* BaPtP (space group P2₁3), Se-for-P substitution (Se_P), 1 in 8: DFT-PBE lattice parameter a 6.637 Å, average nearest-neighbor distance at the 3-coordinate dopant site 2.665 Å, change in average atomic volume 1.889 %
* silicon(IV) oxide (SiO₂) (space group Fddd): DFT (r2SCAN) lattice parameter a 4.719 Å, length of lattice vector b 9.432 Å, unit cell dimension c 14.74 Å
* ordered Hf₀.₅Zr₀.₅C (space group R3̄m), Ti-for-Hf substitution (Ti_Hf), 1 in 7: DFT-PBE lattice parameter a 3.296 Å, unit cell dimension c 16.14 Å, average nearest-neighbor distance at the 6-coordinate dopant site 2.281 Å, change in average atomic volume -1.180 %
* WMoO6 (space group P4cc), V substituting for W, 1 in 4: DFT-PBEsol lattice parameter a 5.241 Å, unit cell dimension c 7.988 Å, average nearest-neighbor distance at the 5-coordinate dopant site 1.828 Å, change in average atomic volume 2.213 %
* D022 NbPd₃ (space group I4/mmm): DFT-PBEsol lattice parameter a 3.879 Å, unit cell dimension c 7.973 Å, mass per unit volume 11.41 g/cm^3, mean nearest-neighbour (NN) spacing 2.743 Å, minimum nearest-neighbour distance 2.743 Å [experiment: a = 3.895, c = 7.913 Å (D022)]
* MoSi₂C₃ (space group P3m1), P-for-Si substitution (P_Si) (site 2 of 4), 1 in 16: DFT-PBE lattice parameter a 3.098 Å, unit cell dimension c 16.14 Å, average nearest-neighbor distance at the 4-coordinate dopant site 1.836 Å, change in average atomic volume -0.494 %
* Cu3Ag (space group P4/mmm), under -2% of biaxial strain in the (001) plane: DFT-PBEsol lattice parameter a 3.632 Å, unit cell dimension c 3.804 Å
* HfVN₂ (space group P6̄m2): DFT-PBEsol lattice parameter a 2.935 Å, unit cell dimension c 5.305 Å, mass per unit volume 10.80 g/cm^3, mean nearest-neighbour (NN) spacing 2.122 Å, minimum nearest-neighbour distance 2.090 Å
* ScTa2V (space group Pmm2): DFT-PBE lattice parameter a 3.370 Å, length of lattice vector b 4.538 Å, unit cell dimension c 4.768 Å
* Zn4SeS3 (space group P-43m), Fe substituting for Zn, 1 in 16: DFT-PBEsol lattice parameter a 5.424 Å, average nearest-neighbor distance at the 4-coordinate dopant site 2.319 Å, change in average atomic volume -0.251 %
* 15R-carborundum: DFT-PBE lattice parameter a 6.190 Å, unit cell dimension c 37.97 Å [experiment: a = 3.073 Å (15R)]
* SiGe (space group R-3m), P substituting for Ge (next to 4 Ge), 1 in 16: DFT (r2SCAN) lattice parameter a 3.925 Å, unit cell dimension c 38.16 Å, average nearest-neighbor distance at the 4-coordinate dopant site 2.409 Å, change in average atomic volume -0.845 %
* Li₂BiNbO₆ (space group R3̄): DFT (LDA) lattice parameter a 5.148 Å, unit cell dimension c 14.23 Å, mass per unit volume 6.281 g/cm^3, mean nearest-neighbour (NN) spacing 1.940 Å, minimum nearest-neighbour distance 1.917 Å
* GaAl₅P₃As₃ (space group P1): DFT-PBE lattice parameter a 3.972 Å, length of lattice vector b 6.885 Å, unit cell dimension c 10.51 Å
* tetragonal silicon(IV) sulfide: DFT (r2SCAN) lattice parameter a 5.544 Å, unit cell dimension c 8.695 Å [experiment: a = 5.42, c = 8.718 Å (diffraction)]
* SnGeSi3 (space group Cm), Bi substituting for Sn (next to 4 Si), 1 in 6: DFT-PBEsol lattice parameter a 13.30 Å, length of lattice vector b 4.045 Å, unit cell dimension c 9.900 Å, average nearest-neighbor distance at the 4-coordinate dopant site 2.687 Å, change in average atomic volume 0.660 %
* MoGeSi (space group I4mm), Mn-for-Mo substitution (Mn_Mo), 1 in 9: DFT-PBEsol lattice parameter a 3.232 Å, unit cell dimension c 7.983 Å, average nearest-neighbor distance at the 10-coordinate dopant site 2.618 Å, change in average atomic volume -1.112 %
* NaZnH3 (space group Pm-3m): DFT-PBEsol lattice parameter a 3.636 Å, mass per unit volume 3.157 g/cm^3, mean nearest-neighbour (NN) spacing 1.969 Å, average bond length from Zn to its 6 closest atoms 1.818 Å
* Fe₂Ni (space group P3̄m1), Cu-for-Ni substitution (Cu_Ni), 1 in 9: DFT-PBEsol lattice parameter a 3.967 Å, unit cell dimension c 2.410 Å, average nearest-neighbor distance at the 8-coordinate dopant site 2.453 Å, change in average atomic volume 0.204 %
* N-phase sodium metaniobate: DFT (LDA) lattice parameter a 5.422 Å, unit cell dimension c 13.58 Å, mass per unit volume 4.724 g/cm^3, average bond length from Nb to its 6 closest atoms 1.978 Å [experiment: a = 5.481, c = 13.685 Å (12 K, neutron powder diffraction); NaNbO3 (orthorhombic, Pbcm): density = 4.55 g/cm³]
* KCaCO3F (space group P-6m2): DFT (r2SCAN) lattice parameter a 5.086 Å, unit cell dimension c 4.468 Å [experiment: a = 5.097, c = 4.455 Å]
* t-elemental selenium, substitutional Sb (Sb_Se), 3.7% Sb: PBE+D3(BJ) lattice parameter a 4.123 Å, unit cell dimension c 5.166 Å, average nearest-neighbor distance at the 2-coordinate dopant site 2.671 Å, change in average atomic volume 3.295 %
* MgZnSnGeO₆ (space group R3), Ag-for-Mg substitution (Ag_Mg), 1 in 4: DFT-PBEsol lattice parameter a 5.170 Å, unit cell dimension c 13.98 Å, average nearest-neighbor distance at the 6-coordinate dopant site 2.248 Å, change in average atomic volume 2.104 %
* Fe2PtPd (space group Pmmm): DFT-PBEsol lattice parameter a 2.681 Å, length of lattice vector b 3.704 Å, unit cell dimension c 5.366 Å, mass per unit volume 12.87 g/cm^3, mean nearest-neighbour (NN) spacing 2.648 Å, minimum nearest-neighbour distance 2.645 Å